Simulation summary

tetragonal Ge$_2$Y (space group I4$_1$/amd), +1% (001) biaxial strain by DFT (r2SCAN) => cell length a 4.008 Å, unit cell dimension c 16.37 Å, mass density 5.913 g/cm³, mean NN distance 2.717 Å, shortest Ge–neighbor distance in the first coordination shell 2.520 Å, distance from germanium to the furthest atom in its first coordination sphere 2.566 Å; vs experiment: unstrained Ge2Y (ThSi2 type, I41/amd): a = 4.06, c = 13.68 Å
C (space group C2/m) by PET-OMat-S (machine-learned potential) => average volume per atom 6 Å3/atom; vs experiment: C (Fd-3m): volume = 5.67 Å³/atom (313 K, diffraction)
triclinic C$_{12}$H$_{10}$CuN$_{12}$ (space group P$\bar{1}$), -1.5% (001) biaxial strain by PET-OMat-S+D3(BJ) (machine-learned potential) => strain energy per atom 0.313 meV/atom, average in-plane stress (tensile positive) -0.353 GPa
tetragonal FeMnNi$_4$Pd$_2$ (space group P4/mmm), -0.5% (001) biaxial strain by optB88-vdW => total magnetic moment per atom 1.2 μB/atom
tetragonal FePd$_8$ (space group I4/mmm), AFM, alternating (101) planes by DFT (r2SCAN) => mass density 11.37 g/cm³, mean NN distance 2.714 Å
trigonal BaLaP$_2$Pd$_2$ (space group P$\bar{3}$m1), ε$_{biax}$ = -3.6% in the (0001) plane, all other strains zero by hybrid DFT (HSE06) => density of states within about 0.2 eV of the Fermi energy 0.176 states/eV per atom
delafossite CoO$_2$Pt, uniaxially strained by -3% along [1$\bar{1}$00], zero transverse strain by hybrid DFT (HSE06) => density of states within about 0.2 eV of the Fermi energy 0.064 states/eV per atom, strain energy per atom 10.07 meV/atom, axial stress under uniaxial loading (tensile positive) -11.57 GPa
V4CdO10 (space group Amm2), +0.75% uniaxial strain along [001] by PBEsol+DMFT => largest lasting magnetic moment of any d shell in the paramagnetic regime 1.021 μB, maximum equal-time d-shell moment 1.622 μB